Computed values

formula	space group	case	method	result	expt.
OsTcO6	P4/mmm	-	PW91	density of states within about 0.2 eV of the Fermi level 0.289 states/eV per atom	-
orthorhombic NbIr	No. 51	-	PBE	density of states within about 0.2 eV of the Fermi level 1.005 states/eV per atom; mean Fermi velocity 4.096 10⁵ m/s	-
NaLuAl4	Pm	on the lattice of NaScAl4	PBEsol	density of states within about 0.2 eV of the Fermi level 0.439 states/eV per atom	-
TaSnS4	-	sheet	PBE	density of states within about 0.2 eV of the Fermi level 0.434 states/eV per atom	-
trigonal W2Mo	No. 164	+0.75% biaxial strain in the (0001) plane	WC	density of states within about 0.2 eV of the Fermi level 0.505 states/eV per atom; mean Fermi velocity 7.780 10⁵ m/s	-
monoclinic ordered Sn0.5Ge0.5	No. 12	-	PBEsol	density of states within about 0.2 eV of the Fermi level 0.447 states/eV per atom	-
trigonal PbSi3C2Ge2	No. 156	-	r2SCAN	density of states within about 0.2 eV of the Fermi level 0.164 states/eV per atom	-
rhombohedral Au2Bi2PNCl2	No. 160	-	LDA	density of states within about 0.2 eV of the Fermi level 0.339 states/eV per atom	-
tetragonal HfMo2Si2	No. 139	-	PBE	density of states within about 0.2 eV of the Fermi level 0.952 states/eV per atom; Drude plasma energy (mean over directions) 5.364 eV; Drude plasma energy (in the basal plane) 5.271 eV; Drude plasma energy (along c) 5.546 eV; resistivity times mean free path, ρλ (mean over directions) 8.018 10⁻¹⁶ Ω m²; resistivity times mean free path, ρλ (in the basal plane) 7.737 10⁻¹⁶ Ω m²	-
rock-salt TiN	-	-	optB88-vdW	density of states within about 0.2 eV of the Fermi level 0.436 states/eV per atom; mean Fermi velocity 6.815 10⁵ m/s	-
tetragonal ZrNbN2	No. 123	-	PBE	density of states within about 0.2 eV of the Fermi level 0.464 states/eV per atom; mean Fermi velocity 7.906 10⁵ m/s; shear modulus (Hill average) 141.7 GPa; Young's modulus (Hill average) 363.0 GPa; elastic constant C11 442.5 GPa; elastic constant C12 258.4 GPa	-
hexagonal TiAs	No. 194	-1.5% uniaxial strain along [1-100]	PBEsol	density of states within about 0.2 eV of the Fermi level 0.454 states/eV per atom	-
beta-MoNi4	-	+1.5% biaxial strain in the (001) plane	r2SCAN	density of states within about 0.2 eV of the Fermi level 0.983 states/eV per atom	-
O'3-NaNiO2	No. 12	-2.4% biaxial strain in the (001) plane	PBEsol	density of states within about 0.2 eV of the Fermi level 0.256 states/eV per atom; mean Fermi velocity 1.418 10⁵ m/s; spin polarisation near the Fermi level 90.96 %; largest spin moment on one atom 0.700 μB; energy relative to the unstrained cell 10.99 meV/atom; mean in-plane stress, positive in tension -7.586 GPa	unstrained NaNiO2 (monoclinic Jahn-Teller distorted layered structure, C2/m): ordered moment = 1 μB (powder, for Ni, neutron diffraction)
hexagonal NbReSe4	No. 187	-	PBE+D3(BJ)	density of states within about 0.2 eV of the Fermi level 0.784 states/eV per atom	-
L21 YbAu2In	-	-	PBEsol	density of states within about 0.2 eV of the Fermi level 0.381 states/eV per atom; mean Fermi velocity 9.878 10⁵ m/s	-
tetragonal RhCuAl2	No. 123	-	PBE	density of states within about 0.2 eV of the Fermi level 0.308 states/eV per atom; mean Fermi velocity 6.995 10⁵ m/s	-
orthorhombic FeCoMnNi	No. 47	on the lattice of FeCoPtNi	PBE	density of states within about 0.2 eV of the Fermi level 1.622 states/eV per atom; spin polarisation near the Fermi level -13.54 %; largest spin moment on one atom 2.760 μB	-
gamma-TiAl	P4/mmm	-	PBEsol	density of states within about 0.2 eV of the Fermi level 0.887 states/eV per atom; mean Fermi velocity 3.781 10⁵ m/s; Drude plasma energy (mean over directions) 4.903 eV; Drude plasma energy (in the basal plane) 5.056 eV; Drude plasma energy (along c) 4.582 eV; resistivity times mean free path, ρλ (mean over directions) 8.713 10⁻¹⁶ Ω m²	-
B1 GeC	-	-	WC	density of states within about 0.2 eV of the Fermi level 0.422 states/eV per atom; mean Fermi velocity 6.947 10⁵ m/s; energy relative to the Cm structure 384.8 meV/atom	-
InLiO	P4/mmm	+4.5% biaxial strain in the (110) plane, other dimensions held	LDA	density of states within about 0.2 eV of the Fermi level 0.179 states/eV per atom	-
tetragonal ordered Hg0.75Cd0.25S0.5Te0.5	No. 123	at 6 GPa	LDA	density of states within about 0.2 eV of the Fermi level 0.387 states/eV per atom	-
WP2	Cmc21	-	TPSS	density of states within about 0.2 eV of the Fermi level 0.182 states/eV per atom	-
trigonal ZrTaAlC	No. 164	on the lattice of TiTaAlC	LDA	density of states within about 0.2 eV of the Fermi level 0.353 states/eV per atom	-
rhombohedral GaBSb2	No. 160	-	PBEsol	density of states within about 0.2 eV of the Fermi level 0.065 states/eV per atom	-
trigonal ZrSi3C2Ge2	No. 156	-	rev-vdW-DF2	density of states within about 0.2 eV of the Fermi level 0.378 states/eV per atom	-
monoclinic ordered PdCoGe0.5Si1.5	No. 6	-	PBE	density of states within about 0.2 eV of the Fermi level 0.344 states/eV per atom	-
monoclinic ordered Hf0.5Zr0.5GeSi	No. 5	-	PBE	density of states within about 0.2 eV of the Fermi level 0.328 states/eV per atom	-
orthorhombic PdNiSn2	No. 26	-1.5% uniaxial strain along [010]	PBE	density of states within about 0.2 eV of the Fermi level 0.278 states/eV per atom	-
orthorhombic TiMo	No. 65	-	r2SCAN	density of states within about 0.2 eV of the Fermi level 1.144 states/eV per atom; mean Fermi velocity 4.520 10⁵ m/s	-
rhombohedral ordered In0.5Ga0.5P0.5Sb0.5	No. 160	+2.25% uniaxial strain along [0001]	LDA	density of states within about 0.2 eV of the Fermi level 0.180 states/eV per atom; mean Fermi velocity 4.063 10⁵ m/s	-
hexagonal FeCl3	No. 193	-	rev-vdW-DF2	density of states within about 0.2 eV of the Fermi level 0.711 states/eV per atom; spin polarisation near the Fermi level -99.93 %; largest spin moment on one atom 0.949 μB	FeCl3 (R-3): ordered moment = 4.3 μB (for Fe, 4.2 K)